DFT results

| Formula | Symmetry | Theory | Volume [A^3/atom] | experiment |
|---|---|---|---|---|
| intermetallic Ta2OsRu | #5 | r2SCAN | 16.0 | - |
| luzonite-type Al0.25Ga0.75As | - | PBEsol | 22.7 | - |
| intermetallic Ti3Al | #139 | r2SCAN | 16.6 | Ti3Al (P63/mmc): volume 16.72 Å³/atom (300 K, diffraction) |
| intermetallic MgYAg | #189 | r2SCAN | 23.4 | volume 23.37 Å³/atom (diffraction) |
| NaSmTe2 | R-3m | PBEsol | 32.0 | - |
| ordered Mg0.5Zn0.5Pb2SnSe2S2 | #6 | PET-OMat-S (machine-learned potential) | 27.0 | - |
| Hg2Zn2STe3 | Cm | SevenNet-l3i5 (machine-learned potential) | 30.6 | - |
| Ta2HfSiGe | #26 | HSE06 | 16.6 | - |
| wurtzite-derived Mg2SbN3 | - | PET-OMat-S (machine-learned potential) | 13.9 | - |
| InBiO4 | Cmmm | PBEsol | 13.5 | - |
| ordered Rb2S0.5Se0.5 | #166 | r2SCAN | 41.2 | - |
| Sr2PtSn6 | P-3m1 | PET-OMAD-S (machine-learned potential) | 26.2 | - |
| InSbSe2 | #166 | MACE-MPA-0 (machine-learned potential) | 28.5 | - |
| intermetallic CaAgCu4 | #119 | r2SCAN | 15.0 | - |
| Cu3Sn | P63/mmc | PBEsol | 13.9 | Cu3Sn (Cmcm): volume 14.27 Å³/atom (293 K, diffraction) |
| MgIn3Ga2O8 | Imm2 | r2SCAN | 12.3 | - |
| intermetallic Co4Ni5 | #139 | r2SCAN | 10.6 | - |
| Bi6Sn3SbAs2 | #12 | r2SCAN | 30.0 | - |
| ordered Mg0.75Zn0.25HfN2 | #5 | HSE06 | 13.8 | - |
| intermetallic Al3Pt2 | #164 | MACE-MPA-0 (machine-learned potential) | 16.2 | - |
| Ni5PdSi3 (nickel palladium silicide) | #38 | PBEsol | 11.3 | - |
| NiAs-type ZrTe | #194 | BEEF-vdW | 24.3 | volume 22.75 Å³/atom (diffraction) |
| SrPt2InSb (strontium platinum indium antimonide) | #11 | PET-OMat-S (machine-learned potential) | 23.8 | - |
| intermetallic TiMo6 | #69 | EAM (force field) | 15.9 | - |
| RuIrS4 (ruthenium iridium sulfide) | #14 | MACE-MPA-0 (machine-learned potential) | 15.3 | - |
| ordered ZnSe0.2Te0.8 | #82 | r2SCAN | 27.3 | - |
| intermetallic Pd2Ag5 | #12 | PBEsol | 16.0 | - |
| intermetallic TiBi | #198 | PET-MAD-S 1.6 (machine-learned potential) | 21.7 | - |
| CsKNa2Te2 | P-3m1 | PET-OMat-S (machine-learned potential) | 38.6 | - |
| Sc2RhZn | Fm-3m | PBEsol | 17.0 | - |
| La2PoTe | P4/mmm | r2SCAN | 35.5 | - |
| Ag2In2S3O | Pm | PBEsol | 20.0 | - |